{"compound": "ZrSn2O6", "space_group": "P-31m, No. 162", "method": "HSE06", "remark": "without LO-TO splitting", "highest-frequency Γ mode without LO–TO splitting [1/cm]": 727}
{"compound": "V2Tl", "space_group": "I4/mmm, No. 139", "method": "HSE06", "bulk modulus K [GPa]": 149}
{"compound": "ordered Sn0.125Ge0.625Si0.25", "space_group": "Amm2, No. 38", "method": "HSE06", "computed E_gap [eV]": 0.3}
{"compound": "InAl2PAs2", "space_group": "I-4m2, No. 119", "method": "r2SCAN", "cell length a [Å]": 4.060, "cell length c [Å]": 17.25, "theoretical density [g/cm³]": 4.082, "mean NN distance [Å]": 2.458, "minimum first-shell coordination distance d_min of As [Å]": 2.453, "first-shell As bond distance (max.) [Å]": 2.604}
{"compound": "ordered Sn0.5Ge0.4Si0.1", "space_group": "Imm2, No. 44", "system": "+2.25% shear, axes [001] and [100]", "method": "GFN1-xTB (tight binding)", "strain energy E_s [meV per atom]": 1.015, "stress in shear [GPa]": 0.520}
{"compound": "NiSnO3", "space_group": "R3c, No. 161", "method": "r2SCAN", "remark": "not the ground state", "formation energy per atom [eV atom⁻¹]": -1.6}
{"compound": "ordered Cd0.75Zn0.25Te", "space_group": "R3m, No. 160", "method": "BLYP", "hole effective mass (harmonic mean over directions) [m0]": 0.149}
{"compound": "ScZn3", "space_group": "P63/mmc", "method": "r2SCAN", "density of states within about 0.2 eV of the Fermi energy [states/eV per atom]": 0.436}
{"compound": "CaBeZn2O4", "space_group": "I-42m, No. 121", "method": "PBE0", "computed E_gap [eV]": 4.6}
{"compound": "TiNiCuIn", "space_group": "F-43m, No. 216", "method": "SCAN+rVV10", "density of states within about 0.2 eV of the Fermi energy [states/eV per atom]": 0.459, "⟨v_F⟩ [10⁵ m/s]": 3.475}
{"compound": "Ti2PdSi2", "space_group": "P4/mbm, No. 127", "method": "PBEsol", "remark": "without LO-TO splitting", "highest-frequency Γ mode without LO–TO splitting [1/cm]": 477}
{"compound": "Sc4Au3In", "space_group": "R-3m, No. 166", "system": "+2% equibiaxial strain in (10-10)", "method": "r2SCAN+SOC", "density of states within about 0.2 eV of the Fermi energy [states/eV per atom]": 0.681, "strain energy E_s [meV per atom]": 7.449, "avg. in-plane stress (+ = tension) [GPa]": 2.869}
{"compound": "InSbTe3", "space_group": "Cmc2_1, No. 36", "method": "rVV10", "lowest zone-center optical phonon frequency (negative if imaginary) [1/cm]": 28.26}
{"compound": "VAg", "space_group": "P4/nmm, No. 129", "method": "r2SCAN", "cell volume per atom [Å3/atom]": 15}
{"compound": "Sc2SbBi", "space_group": "P63/mmc", "method": "r2SCAN", "density of states within about 0.2 eV of the Fermi energy [states/eV per atom]": 0.185}
{"compound": "In7P6As", "space_group": "R3m, No. 160", "method": "PBEsol", "remark": "doubtful: the gap is so narrow that the bands may be inverted", "hole effective mass (harmonic mean over directions) [m0]": 0.096}
{"compound": "Ni2Ga2Sn", "space_group": "P-3m1", "system": "-4.5% biaxial strain in the (0001) plane", "method": "r2SCAN", "cell length a [Å]": 4.056, "cell length c [Å]": 5.075, "theoretical density [g/cm³]": 8.624, "mean NN distance [Å]": 2.408, "minimum first-shell coordination distance d_min of Ni [Å]": 2.387, "first-shell Ni bond distance (max.) [Å]": 2.886}
{"compound": "W5NbAl2", "space_group": "P-4m2, No. 115", "method": "optB88-vdW", "cell volume per atom [Å3/atom]": 16}
{"compound": "SrCaAuAs", "space_group": "F-43m", "system": "on the lattice of SrCaAuSb", "method": "HSE06", "computed E_gap [eV]": 0.6}
{"compound": "La3FeBi", "space_group": "R3m", "system": "+1% biaxial strain in the (0001) plane", "method": "vdW-DF3-opt1", "density of states within about 0.2 eV of the Fermi energy [states/eV per atom]": 0.873, "strain energy E_s [meV per atom]": 1.862, "avg. in-plane stress (+ = tension) [GPa]": 1.090}
{"compound": "ordered Zr0.5Ti0.5VN", "space_group": "Pm, No. 6", "method": "PBEsol", "bulk modulus K [GPa]": 221}
{"compound": "ZnAl2O4 spinel", "space_group": "Fd-3m", "system": "-0.5% biaxial strain in the (001) plane", "observed": "unstrained ZnAl2O4 (Fd-3m): volume = 9.44 Å³/atom (diffraction)", "method": "rigid-ion Morse (force field)", "cell volume per atom [Å3/atom]": 9}
{"compound": "AlLaAg2", "space_group": "R-3m, No. 166", "method": "WC", "cell volume per atom [Å3/atom]": 22}
{"compound": "Zn3Ga2", "space_group": "P-3m1, No. 164", "method": "HISS+SOC", "remark": "without LO-TO splitting", "highest-frequency Γ mode without LO–TO splitting [1/cm]": 181}